Simulation summary

Q: What does r²SCAN give for N1 Zr2 in P4$_{2}$/mnm, #136?
A: The calculated band gap E$_{g}$ is 0.00 eV.

Task: estimate the r²SCAN result for Sc3ZrAu4 in Im-3m.
Answer: calculated band gap E$_{g}$ 0.00 eV

Q: What does r2SCAN+rVV10 give for Bi1 Ca7 F16 Li1 S4 Y2 in I4mm, #107?
A: The net spin moment is 0.00 μ_B/atom.

Task: estimate the r²SCAN result for NiGe3P4 in I-42m.
Answer: V/N 18.8 Å³/atom

Task: estimate the r²SCAN result for alumina in P$\bar{3}$m1, #164.
Answer: V/N 10.1 Å³/atom
When Al2O3 (R-3c) is measured, the volume is 8.49 Å³/atom (298 K, diffraction).

Task: estimate the r²SCAN result for the As2 Mg2 Zn1(110) surface in I4$_{1}$/acd, #142.
Answer: specific surface energy 0.55 J/m2

Q: What does DD-RSH-CAM with spin-orbit coupling give for Cs8Zn3BeTi4O16 in Pm?
A: The calculated band gap E$_{g}$ is 7.19 eV.

Q: What does r2SCAN's bands fitted to HSE06's (with spin-orbit coupling) give for Ge1 Te4 Zn2 in I$\bar{4}$, #82 (temperature: 600, bands: hse06, carriers: electrons, doping: 19)?
A: The input bandgap (HSE06+SOC) is 0.70 eV.